crystal; symmetry; functional; remark; formation energy from the elements [eV/atom]; observed
Pb3SnS4; P4/mmm; vdW-DF3-opt1; -; -0.63; -
SnBiTe3; R-3; PET-OMat-S+D3(BJ) (machine-learned potential); -; -0.16; -
NbScSr2O6; C2/m, #12; MACE-MPA-0+D3(BJ) (machine-learned potential); -; -3.33; -
BiSnIn2Co; P3m1, #156; revTPSS; doubtful: it includes the strain energy of another functional's geometry; 0.17; -
In2Al2NP3; Amm2; PET-OMAD-S (machine-learned potential); -; -0.34; -
WTi5C4Si2; P3m1; DFT-HSE06; doubtful: it includes the strain energy of another functional's geometry; -0.84; -
TaHfInC; P-3m1; DFT (LDA); -; -0.63; -
Ba4H4IBr3; I4mm, #107; SCAN; -; -1.67; -
Al2CuNi; P3m1, #156; rSCAN; -; -0.10; -
Ca2SiGeO6; Pmc21, #26; MS0; doubtful: it includes the strain energy of another functional's geometry; -2.77; -
Cu3Pt; R-3m, #166; DFT-HSE06; -; -0.11; Cu3Pt (Pm-3m): formation enthalpy -43.19 kJ/mol, or -0.1119 eV/atom (powder, direct synthesis calorimetry)
Au2Ag4NaRbS4; C2/m, #12; DFT-HSE06; -; -0.44; -
NbS2Cl2; C2/m, #12; DFT (LDA); doubtful: it includes the strain energy of another functional's geometry; -1.24; -
Rh3CuLi2S6; R-3, #148; DFT-r2SCAN; -; -0.79; -
InCdSbTe; R3m, #160; SCAN+rVV10; -; -0.28; -
Ga5ZnY; P4/mmm, #123; DFT-HSE06; -; -0.27; -
Ga2ZnNiLa; I-4m2, #119; OFR2; -; -0.53; -
HfMgGeO5; Cmc21, #36; DFT-r2SCAN; -; -2.77; -
CrMo2VO6; R3, #146; vdW-DF-cx; doubtful: it includes the strain energy of another functional's geometry; -2.00; -
Cu2SiS2Se; Imm2, #44; PET-MAD-S 1.6 (machine-learned potential); -; -0.51; -
La2SSe2; Immm, #71; DFT-PBEsol; -; -1.97; -
RhV; P2/m, #10; DFT-PBEsol; -; -0.40; -
Al3AgAs2Se2; P-4m2, #115; DFT (LDA); -; -0.51; -
Cu2Ag2Sr3P4; P-3m1, #164; DFT-PBEsol; -; -0.62; -